Computed values

rSCAN run on CO2 in R-3m, at 3 GPa finished: computed minimum vertical band gap = 8.247 eV
HSE12s run on Si3Ge2Sn in #119, P = 1 GPa finished: computed minimum vertical band gap = 0.711 eV
r²SCAN+D3(BJ)-ATM+SOC run on Ga2TaAsO8 in #65, (010) plane strained biaxially by -2.4% finished: computed minimum vertical band gap = 2.212 eV
evGW0@PBEsol run on RbNaZn2P2 in #164 finished: computed minimum vertical band gap = 1.601 eV
r²SCAN run on LaGaSe2 in #6 finished: computed minimum vertical band gap = 1.484 eV
PBEsol0 run on Ag2Sc2S3Se in #5, (001) plane strained biaxially by -1% finished: computed minimum vertical band gap = 3.724 eV
vdW-DF3-opt2 run on Y2In2Se5S in #8, -4.5% axial strain in the [001] direction finished: computed minimum vertical band gap = 0.362 eV
mBJ run on rock-salt calcium monoselenide, +1.5% axial strain in the [111] direction finished: computed minimum vertical band gap = 3.677 eV [lab value: unstrained CaSe (NaCl type, Fm-3m): smallest direct gap = 4.9 eV (single crystal, 2 K, direct gap at X point)]
B3LYP run on hexagonal CsMgCl3 in P63/mmc finished: computed minimum vertical band gap = 6.896 eV [lab value: band gap = 8.5 eV]
HISS+SOC run on CaCd2ZnO4 in #74 finished: computed minimum vertical band gap = 2.872 eV
HSE run on Sr4O2SBr2 in C2/m finished: computed minimum vertical band gap = 3.598 eV
HSE run on Mg3HgS4 in Cmmm, +5.4% shear strain between [100] and [010] finished: computed minimum vertical band gap = 1.125 eV, energy relative to the unstrained structure = 7.736 meV/atom, shear stress σ_s = 2.476 GPa
HSE06+D3 run on TeAsBr in #156, fixed TeAsCl cell finished: computed minimum vertical band gap = 1.355 eV
HSE run on CsNa2CuO2 in #139 finished: computed minimum vertical band gap = 3.834 eV
PBEsol0 run on PbTe in P63/mmc finished: computed minimum vertical band gap = 0.887 eV [lab value: PbTe (rocksalt, Fm-3m): smallest direct gap = 0.32 eV (300 K)]
r²SCAN run on BeCN2 in #119 finished: computed minimum vertical band gap = 4.591 eV
LDA run on InPbS3 in #162 (remark: doubtful: the gap is so narrow that the bands may be crossed or inverted) finished: computed minimum vertical band gap = 0.199 eV
DD-RSH-CAM+SOC run on Ba2ZrHfO6 in Fm-3m finished: computed minimum vertical band gap = 6.121 eV
GW (G0W0@LDA) run on CsH2I in #59, (001) plane strained biaxially by +0.8% finished: computed minimum vertical band gap = 6.591 eV
HLE16 run on Zn7S5Te2 in #160 finished: computed minimum vertical band gap = 1.524 eV
evGW@r²SCAN run on β-cristobalite-type germanium(IV) oxide in #122, (001) plane strained biaxially by +3% finished: computed minimum vertical band gap = 8.135 eV [lab value: unstrained GeO2 (rutile, P42/mnm): band gap = 4.68 eV (10 K, optical absorption)]
HSE run on YAgSe2 in #25 finished: computed minimum vertical band gap = 1.645 eV
r²SCANh run on ScAgSSe in #160 finished: computed minimum vertical band gap = 2.741 eV
HSE run on AlB6N4P3 in #160, ε_biax = +3% in the (0001) plane, all other strains zero finished: computed minimum vertical band gap = 1.665 eV, energy relative to the unstrained structure = 26.70 meV/atom, avg. in-plane stress (+ = tension) = 14.84 GPa